Computed values

1. Pb3O2Se in Cm: DFT-r2SCAN volume 27.6 Å^3/atom
2. 4H-SiC, doped with 10^19.6 cm⁻³ Al, grown at 1950 °C with anion share 0.5 and 10^−1 bar of hydrogen: HSE06 defect energies in mass action (remark: hydrogen from H2 or its compound with the anion, whichever gives it the lower chemical potential) log10 of the hole concentration in cm⁻³ 18.42, dopant chemical potential relative to saturation -0.265 eV
3. F1 La1 S1 in P4/nmm: DFT-r2SCAN enthalpy of formation -3.46 eV per atom
4. Ca3 Si4 in P-4m2: DFT-r2SCAN enthalpy of formation -0.49 eV per atom [measured: Ca3 Si4 (P63/m): formation enthalpy = -284.2 kJ/mol, or -0.4208 eV/atom (powder, 298 K, Knudsen effusion mass spectrometry and microbalance)]
5. Ba1 Hf2 Pd2(001) in I4/mmm: DFT-r2SCAN work function φ 2.15 eV
6. arsenopyrite-type FeSbS(11-1), NM calculation: r²SCAN+rVV10 surface energy σ 1.41 J m-2
7. Ag2 S4 Si1 Tl2 in Ibam: r²SCAN+rVV10 volume 23.1 Å^3/atom
8. Ir(111) with a surface layer of Pt₃Pd (T = 90 °C, strain = +0.8%): VASP (RPBE) d-band center relative to the Fermi level -2.31 eV, lowest second-layer exchange energy 0.46 eV, atop M–CO stretch frequency 481 cm⁻¹, desorption temperature 338 K, θ_CO 0.26 ML